{"compound": "MgZnAl4O8", "space_group": "F-43m", "method": "GGA-PBE", "VRH shear modulus G [GPa]": 99.67, "polycrystalline Young's modulus (Hill) [GPa]": 253.6, "Γ-point frequency of the computational cell's topmost phonon branch [cm⁻¹]": 737.4, "enthalpy of mixing ΔH_mix from the Fd-3m end members ZnAl₂O₄ and MgAl₂O₄ [meV atom⁻¹]": -1.635, "ν (Hill average)": 0.272, "polycrystalline longitudinal elastic wave velocity vl [km s⁻¹]": 8.963}
{"compound": "Al₂AsIn₄N₄P", "space_group": "Cm, monoclinic", "method": "SevenNet-0+D3(BJ) (machine-learned potential)", "VRH shear modulus G [GPa]": 25.61, "polycrystalline Young's modulus (Hill) [GPa]": 69.94, "Γ-point frequency of the computational cell's topmost phonon branch [cm⁻¹]": 547.5, "enthalpy of mixing ΔH_mix from the Cm end members In₂AlN₂P and In₂AlN₂As [meV atom⁻¹]": 8.781, "ν (Hill average)": 0.365, "hardness (Vickers, empirical estimate) [GPa]": 3.868}
{"compound": "AlN(110) slab", "space_group": "F-43m, cubic", "system": "7.8 Å thick layer", "method": "PBE0@PBE", "CBM depth below vacuum [eV]": 2.55, "expt.": "AlN (wurtzite, P63mc): electron affinity = 1.9 eV (298 K)"}
{"compound": "O₆Se₂Si", "space_group": "P2₁/c, monoclinic", "method": "HSE", "calculated bandgap [eV]": 5.83}
{"compound": "rock salt CHf", "space_group": "Fm-3m, cubic", "method": "PW91", "density of states within about 0.4 eV of the Fermi energy [states/eV per atom]": 0.145}
{"compound": "N₆Ti₅Zr", "space_group": "P-3m1, trigonal", "system": "V_Ti (q = 0) center (site 1 of 3), supercell of 48 atoms", "method": "GGA-PBEsol", "average outward relaxation of the first-neighbor shell around the defect [Å]": 0.077, "max. displacement of host atoms [Å]": 0.088}
{"compound": "Pb₅Sb(10-10) slab", "space_group": "R32, rhombohedral", "system": "6.9 Å thick layer", "method": "GGA-PBEsol", "calculated bandgap [eV]": 0.00}
{"compound": "RuIrSi2", "system": "(110) film, about 15 Å thick, with Pd for the outermost Ru", "method": "GGA-PBEsol", "density of states within about 0.2 eV of the Fermi energy [states/eV per atom]": 0.556}
{"compound": "MoP₂(100) slab", "space_group": "C2/m, monoclinic", "system": "7.4 Å thick layer", "method": "LDA", "density of states within about 0.2 eV of the Fermi energy [states/eV per atom]": 0.436}
{"compound": "In3Ga3P5As", "space_group": "P3m1", "system": "neutral As-on-Ga antisite (site 1 of 3), 36-atom cell, from the pure elements", "method": "GGA-PBE", "remark": "doubtful", "formation energy [eV]": 1.93}
{"compound": "Cd₄SeTe₃", "space_group": "P-43m, cubic", "method": "MACE-MPA-0 (machine-learned potential)", "Γ-point frequency of the computational cell's topmost phonon branch [cm⁻¹]": 149.0, "enthalpy of mixing ΔH_mix from the F-43m end members CdTe and CdSe [meV atom⁻¹]": 10.93}
{"compound": "kyanite (Al₂O₅Si)", "space_group": "P-1, triclinic", "system": "V_Al (q = 0) center (site 3 of 4), supercell of 32 atoms", "method": "LDA", "calculated maximum gap around the Fermi energy [eV]": 5.228, "calculated energy separation between the highest filled and lowest empty states [eV]": 0.000, "expt.": "undoped Al2O5Si (kyanite, P-1): band gap = 9.4 eV (300 K, normal-incidence specular reflectance)"}
{"compound": "BiSbTe3", "space_group": "R3m", "system": "sheet, 3 layers", "method": "LDA", "VBM depth below vacuum [eV]": 5.02}
{"compound": "B₂NP", "space_group": "R3m, rhombohedral", "method": "PET-MAD-S 1.6 (machine-learned potential)", "formation energy [eV atom⁻¹]": -0.33}
{"compound": "GeSi₃Ti₄", "space_group": "Fmmm, orthorhombic", "system": "Ta_Ti center (site 2 of 2), 1 out of 16", "method": "r2SCAN+SOC", "remark": "doubtful: it includes the strain energy of another functional's geometry", "ΔE_sub [eV]": 0.71}
{"compound": "Al₅As₇Ga₃P", "space_group": "Cm, monoclinic", "method": "MACE-MPA-0 (machine-learned potential)", "formation energy [eV atom⁻¹]": -0.45}
{"compound": "Al₂AsGaP₂(010) slab", "space_group": "Imm2, orthorhombic", "system": "3.9 Å thick layer", "method": "r2SCAN+D3(BJ)", "VBM depth below vacuum [eV]": 5.85}
{"compound": "monoclinic O₂Zr", "space_group": "P2₁/c, monoclinic", "method": "HSE06@PBE", "calculated direct gap Eg,dir [eV]": 5.610, "expt.": "smallest direct gap = 5.3 eV (monoclinic, electron energy loss spectroscopy)"}
{"compound": "Mg5Se2Te3", "space_group": "C2/m", "system": "In substituting for Mg (site 3 of 3), 1 in 15", "method": "SevenNet-0 (machine-learned potential)", "ΔE_sub [eV]": 1.43}
{"compound": "AsBiHf₃PRu₃", "space_group": "P-6, hexagonal", "method": "GGA-PBEsol", "crystallographic density Dx [g cm⁻³]": 12.73, "mean nearest-neighbour (NN) spacing [Å]": 2.551, "a [Å]": 6.673, "cell length c [Å]": 3.901, "average bond length from As to its 9 closest atoms [Å]": 2.612, "average bond length from P to its 9 closest atoms [Å]": 2.584}
{"compound": "CSi₇", "space_group": "Amm2, orthorhombic", "system": "V_Si (q = 0) center (site 2 of 5), silicon-rich, 32 atoms/cell", "method": "GGA-PBE", "formation energy [eV]": 1.61}
{"compound": "GeSi₃W₂(010) slab", "space_group": "Cmmm, orthorhombic", "system": "7.9 Å thick layer", "method": "r2SCAN+SOC", "remark": "doubtful: it includes the strain energy of another functional's geometry", "surface energy σ [J/m2]": 2.22}
{"compound": "SiTi(100) slab", "space_group": "Cmmm, orthorhombic", "system": "3.6 Å thick layer", "method": "GGA-PBEsol", "electron work function [eV]": 3.79}
{"compound": "C₂GeSi", "space_group": "P-4m2, tetragonal", "method": "CHGNet 0.3.0 (machine-learned potential)", "VRH shear modulus G [GPa]": 48.36, "polycrystalline Young's modulus (Hill) [GPa]": 130.8, "enthalpy of mixing ΔH_mix from the F-43m end members SiC and GeC [meV atom⁻¹]": -20.78, "ν (Hill average)": 0.353, "polycrystalline longitudinal elastic wave velocity vl [km s⁻¹]": 6.809, "polycrystalline shear wave velocity [km s⁻¹]": 3.247}
{"compound": "AsGaInSb(11-20) slab", "space_group": "P3m1, trigonal", "system": "6.5 Å thick layer", "method": "GGA-PBE", "calculated direct gap Eg,dir [eV]": 1.118}
{"compound": "HgInPt", "space_group": "P3m1, trigonal", "system": "Si_In center (site 3 of 3), 1 out of 12", "method": "GGA-PBEsol", "density of states within about 0.4 eV of the Fermi energy [states/eV per atom]": 0.365}
{"compound": "Fe₂PdPt(110) slab", "space_group": "Pmmm, orthorhombic", "system": "6.5 Å thick layer", "method": "GGA-PBEsol", "surface energy σ [J/m2]": 2.04}
{"compound": "Cd₂SSe(110) slab", "space_group": "P4/mmm, tetragonal", "system": "11.1 Å thick layer", "method": "LDA", "surface energy σ [J/m2]": 0.42}
{"compound": "Cl₄Li₂Zn", "space_group": "I4₁/amd, tetragonal", "system": "Se_Cl center, 1 out of 16", "method": "mBJ", "calculated energy separation between the highest filled and lowest empty states [eV]": 1.527}
{"compound": "GaScP2", "space_group": "P4/mmm", "method": "MACE-MPA-0 (machine-learned potential)", "V/N [Å3/atom]": 18.4}
{"compound": "GeSi4", "space_group": "R-3m", "system": "Al substituting for Si (site 2 of 4), 1 in 24", "method": "GGA-PBE", "a [Å]": 3.921, "cell length c [Å]": 48.02, "average bond length at the dopant site (4 nearest neighbors) [Å]": 2.454, "lattice volume change on a per-atom basis [%]": 0.902}
{"compound": "Cd₃Te₄Zn(010) slab", "space_group": "Cm, monoclinic", "system": "9.0 Å thick layer", "method": "GGA-PBEsol", "VBM depth below vacuum [eV]": 5.39}